First-principles data

Compound & Space group & System & experiment & Method & Mean atomic volume [A^3/atom] \\
\hline
CdSnS3 & R3m & -3% uniaxial strain along [1-100] & - & PBE+D3(BJ) & 21.5 \\
TaVO$_{5}$ & P2/m, no. 10 & - & TaVO5 (Pnma): volume 16.19 Å³/atom (diffraction) & MACE-MPA-0 (machine-learned potential) & 12.0 \\
Sr$_{3}$FeN$_{3}$ & P6$_{3}$/m, no. 176 & - & - & PET-OMat-S (machine-learned potential) & 19.7 \\
Sr$_{2}$NbWO$_{6}$ & P4/m, no. 83 & under 4 GPa & - & LDA & 12.0 \\
hcp silver & - & -2.4% (0001) biaxial strain & unstrained Ag (P63/mmc): volume 17.81 Å³/atom (diffraction) & PET-OMAD-S (machine-learned potential) & 16.1 \\
PdNi$_{7}$ & Pmmm, no. 47 & - & - & PBE & 11.5 \\
GeSnO$_{3}$ & Pm-3m, no. 221 & - & - & PET-OMAD-S (machine-learned potential) & 12.9 \\
Y$_{2}$ScAlN$_{4}$ & R-3m, no. 166 & +0.5% (10-10) biaxial strain & - & r2SCAN & 12.3 \\